Crystal & Space group & System & Method & Remark & Volume per atom [Å³/atom] & experiment \\
\hline
ordered CdS$_{0.25}$Se$_{0.25}$Te$_{0.5}$ & I$\bar{4}$2m, #121 & - & PBEsol+D3(BJ)+U & - & 29.2 & - \\
chalcopyrite CuInS2 & I-42d & +1% biaxial strain in the (001) plane & SOGGA & - & 20.6 & unstrained CuInS2 (I-42d): volume = 21.22 Å³/atom (diffraction) \\
Cu1 Rh1 Te4 & P2/m, #10 & -0.8% uniaxial strain along [100] & HSEsol & - & 24.2 & - \\
Ba3 O9 Sc4 & R$\bar{3}$, #148 & +3% biaxial strain in the (11-20) plane & r2SCAN+rVV10 & - & 14.9 & - \\
Al2 In1 P3 & P3m1, #156 & at 3 GPa & PET-OMAD-S (machine-learned potential) & - & 21.2 & - \\
MgZnSeS & Pna21 & - & r²SCAN & - & 22.8 & - \\
Br2 I4 Mo1 Rb2 & I4/mmm, #139 & - & MACE-MPA-0 (machine-learned potential) & doubtful: it relaxed to a cell whose proportions differ from the given one's by over 8% & 40.3 & - \\
Bi1 Hf2 Na1 O6 & R3, #146 & +1% uniaxial strain along [11-20] & r²SCAN & - & 13.5 & - \\
CsBrF2 & Pnnm & at 4 GPa & GGA-PBEsol & - & 21.3 & - \\
Nb2 Rh1 Ta3 & P4/mmm, #123 & - & GGA-PBEsol & - & 16.9 & - \\
ordered Mg$_{0.5}$Cd$_{0.5}$S$_{0.5}$Te$_{0.5}$ & P3m1, #156 & - & r²SCAN & - & 29.1 & - \\
ordered Ti$_{0.5}$Zr$_{0.5}$WSi & I4mm, #107 & - & MACE-MPA-0 (machine-learned potential) & - & 16.6 & - \\
ordered ZnS$_{0.8}$Te$_{0.2}$ & P3m1, #156 & -3% uniaxial strain along [1-100] & Stillinger-Weber (force field) & - & 21.6 & - \\
HgAl2Te4 & I-4 & - & LDA & - & 30.5 & - \\
Mg1 N1 Y3 & Pm$\bar{3}$m, #221 & - & r²SCAN & - & 23.2 & - \\
PbCdSSe & P63mc & - & r²SCAN & - & 32.1 & - \\
Bi3 Cs3 S1 Se3 Te2 & Cm, #8 & - & GGA-PBEsol & - & 34.7 & - \\
baddeleyite (zirconium(IV) oxide) & - & at 10 GPa & TM & - & 10.9 & ZrO2 (P21/c) at ambient pressure: volume = 11.88 Å³/atom (diffraction) \\
Ir6 Nb1 W1 & P$\bar{6}$m2, #187 & - & PET-OMat-S (machine-learned potential) & - & 14.9 & - \\
Ga1 Ge1 Nb10 & C2/m, #12 & - & r²SCAN & - & 17.5 & - \\
Cd3 S1 Se2 & Cc, #9 & - & GGA-PBEsol & - & 26.9 & - \\
Ti4P5 & I4/m & - & HSE & - & 16.3 & - \\
sodium lutetium sulfide (NaLuS$_2$) & R$\bar{3}$m, #166 & -1.5% biaxial strain in the (0001) plane & GGA-PBEsol & - & 20.7 & unstrained NaLuS2 (R-3m): volume = 21.49 Å³/atom (293 K, diffraction) \\
Cs5 Cu1 O2 Te1 & P4/mmm, #123 & at 1 GPa & GGA-PBEsol & - & 34.6 & - \\